Computed values

compound; symmetry; system; theory; remark; result; experimental value
BaGeAs₂O₈; C2/m, #12; (001) biaxial strain, ε = -0.8%; PBEsol+D3; -; theoretical VBM–CBM gap 3.15 eV; -
Ir₃Ca₂As₄; P4mm, #99; uniaxial strain ∥ [001]: -0.75%; r2SCAN meta-GGA; -; mean lateral strain ε_lat 0.200 %; -
CdTl₂MgF₆; P4/mmm, #123; pressurized to 3 GPa; HSE06 hybrid DFT; -; atomic volume 15.2 A^3/atom; -
Ti2Mo5Co; Pmmm; +2% uniaxial strain along [100]; HSEsol; -; net magnetic moment μ 0.16 μ_B/atom; -
MoSrBa₂O₆; Fm-3m, #225; -; DFT-LDA; without LO-TO splitting; highest Γ-point phonon frequency 842 cm-1; -
Pt₃ZrSe₅Te₃; P3m1, #156; -; rev-vdW-DF2; -; E_form -0.49 eV atom⁻¹; -
CoBa₂B₂O₆; R-3m, #166; (0001) biaxial strain, ε = +3.6%; DFT (PBEsol); -; net magnetic moment μ 0.27 μ_B/atom; -
SnCuZr₆; Pm-3, #200; -; r2SCAN-L; -; electronic density of states near the Fermi level (within about 0.2 eV) 0.735 states/eV per atom; -
AuAgCs₂Se₂; P-6m2, #187; -; PET-MAD-S 1.6 (machine-learned potential); -; "elastic stiffness constant C44 14.06 GPa; Hill-averaged Poisson ratio 0.269; speed of sound (longitudinal, polycrystalline) 2.920 km s⁻¹; speed of sound (shear waves, polycrystal) 1.643 km s⁻¹; ΘD (elastic) 171.1 K"; -
LaFCl₂; R3m, #160; uniaxial strain ∥ [1-100]: +1.5%; vdW-DF2; -; theoretical direct band gap 3.523 eV; -
CuPdSc₂; Fm-3m, #225; -; r2SCAN+SOC; -; "electronic density of states near the Fermi level (within about 0.2 eV) 0.670 states/eV per atom; average electron speed at the Fermi level 5.347 10⁵ m/s"; -
Al₂Mo₅C₃; R-3m, #166; -; r2SCAN meta-GGA; -; atomic volume 12.8 A^3/atom; -
bismuth oxyiodide; -; ultrathin sheet; DFT (PBEsol); -; electron affinity 4.74 eV; -
L12 Ru₃Nb; Pm-3m, #221; uniaxial strain ∥ [110]: +1.2%; PET-OMat-S (machine-learned potential); -; "strain energy 2.006 meV atom⁻¹; uniaxial stress σ (positive in tension) 3.544 GPa"; -
SnHf₃O₈; P-4m2, #115; -; HSE06 hybrid DFT; -; theoretical VBM–CBM gap 4.14 eV; -
Zn₃Co; I4/mmm, #139; -; PBEsol+DMFT; -; "max. long-lived d moment (PM state) 0.396 μ_B; maximum instantaneous local moment of a d shell 1.332 μ_B; quasiparticle mass enhancement factor m*/mb 1.627"; -
ZrMnPt2; I-4m2; spins parallel; AM05; -; net magnetic moment μ 0.90 μ_B/atom; -
gallium phosphate; C2/m, #12; fixed GaVO₄ cell; HSE06 hybrid DFT; -; theoretical VBM–CBM gap 2.74 eV; unstrained GaPO4 (P3121): band gap = 7.1 eV
SnSc₅S₄; I4/m, #87; fixed Sc₅SnSe₄ cell; OFR2; -; electronic density of states near the Fermi level (within about 0.2 eV) 0.548 states/eV per atom; -
manganese selenate; Cmcm, #63; (001) biaxial strain, ε = -2.25%; revTPSS; -; theoretical VBM–CBM gap 0.64 eV; -
CuTiB; Cmcm, #63; -; LAK; doubtful: it includes the strain energy of another functional's geometry; E − E(P-3m1) -145.2 meV atom⁻¹; -
NbTaN; Cm, #8; (001) biaxial strain, ε = +0.75%; r2SCAN meta-GGA; doubtful; strain energy 2.097 meV atom⁻¹; -
MoNb₄Si₃C₈; P3m1, #156; +1.6% biaxial strain in (0001), no Poisson relaxation; PET-OMAD-S (machine-learned potential); -; "strain energy 8.239 meV atom⁻¹; average in-plane stress (tensile positive) 6.428 GPa"; -
CuNiCr₂; P4/mmm, #123; -; PET-OMat-S (machine-learned potential); -; atomic volume 11.4 A^3/atom; -